| Crystal | Space group | experiment | Theory | Result |
|---|---|---|---|---|
| BaNi2F6 | Fm-3m, cubic | - | PBE | mean atomic volume 14.6 Å³ per atom |
| La3BiFe4O12 | Pm, monoclinic | - | r²SCAN linear response, Monte Carlo | antiferromagnetic ordering temperature T_N from linear-response exchange parameters 637 K |
| CsNiWCl6 | P312, trigonal | - | r²SCAN+U+rVV10 | mean atomic volume 29.9 Å³ per atom |
| witherite (barium carbonate) | Pnma, orthorhombic | density = 4.275 g/cm³ (witherite, given as specific gravity) | r2SCAN | calculated density 4.30 g/cm^3; ΔE vs. competing phases -391 meV atom⁻¹; cohesive energy of the solid 6.09 eV/atom |
| Cs2Cu2TiSe4 | P4_2/mcm, tetragonal | - | PBE | formation energy from the elements -0.98 eV/atom |
| SrLaMnFeO6 | R3, rhombohedral | - | r²SCAN+U | magnetic moment 0.80 μB/atom |
| Li2OsVO6 | R3, rhombohedral | - | r2SCAN | maximum local magnetic moment 1.01 μ_B; μ0M 0.00 T; energy advantage of parallel spin alignment over the best alternative arrangement -114 meV per magnetic atom |
| hexagonal zinc indium sulfide | P-3m1, trigonal | volume = 22.63 Å³/atom (diffraction) | r²SCAN+rVV10 | mean atomic volume 23.1 Å³ per atom |
| Er2CdGe2 | P4/mbm | - | r2SCAN | mean atomic volume 21.6 Å³ per atom |
| 2Ha-tantalum diselenide | - | - | rev-vdW-DF2 | formation energy from the elements -0.81 eV/atom |
| C4O2S4 | P21/c | volume = 17.27 Å³/atom (293 K, diffraction) | r²SCAN+D4 | mean atomic volume 17.7 Å³ per atom |
| ν-samarium borate | - | - | PBE | formation energy from the elements -3.05 eV/atom |